{"formula": "stishovite (silicon dioxide)", "sg": "#136", "xc": "HSE06@PBE", "calculated lowest direct band-gap energy E_dir [eV]": 7.150, "expt.": "optical gap 8.75 eV (single crystal, 290 K, optical absorption threshold)"}